Experiment gives unstrained Co2In9K (P6/mmm) a volume of 23.63 Å³/atom (293 K, diffraction). According to r2SCAN, Co2In9K (P6/mmm) (+1.5% biaxial strain in the (10-10) plane) has an average volume per atom of 23.9 Å³ per atom.
Experiment gives unstrained Br2Cu3O4Sr2 (I4/mmm) a volume of 18.22 Å³/atom (diffraction). At the PBEsol level, Br2Cu3O4Sr2 (I4/mmm) (+1% uniaxial strain along [001]) shows an average volume per atom of 18.2 Å³ per atom.
According to PBE, Zr3N4 (Fd-3m) (remark: without LO-TO splitting) has a highest-frequency Γ mode without LO–TO splitting of 760 cm⁻¹.
According to PBEsol, TaWGe2 (R-3m) (remark: doubtful: it includes the strain energy of another functional's geometry) has a formation energy per atom of 0.46 eV per atom.
At the r2SCAN level, SnGe2O6 (C2/c) (+1% biaxial strain in the (001) plane) (remark: without LO-TO splitting) shows a highest-frequency Γ mode without LO–TO splitting of 985 cm⁻¹.
As measured, InSb (F-43m) has a density of 5780 kg/m³, or 5.78 g/cm³ (zincblende, 298 K) and a = 6.5 Å (zincblende, 300 K, approximate). At the r2SCAN level, InSb shows a mass per unit volume of 5.571 g/cm³, a mean nearest-neighbor separation of 2.840 Å, an a-axis length of 6.558 Å and an average In-site bond length (4 nearest neighbors) of 2.840 Å.
At the r2SCAN level, Co6Ge6Zr (P6/mmm) (+0.8% biaxial strain in the (11-20) plane) shows a density of states N(E) averaged over approximately E_F ± 0.4 eV of 0.576 states/eV per atom.
According to PBE+D3(BJ), WMoO4 (P-6m2) (+2% biaxial strain in the (0001) plane, other dimensions held) has a mean nearest-neighbor separation of 2.057 Å, a minimum distance from Mo to its nearest neighbors of 2.052 Å and a maximum first-shell bond length around molybdenum of 2.052 Å.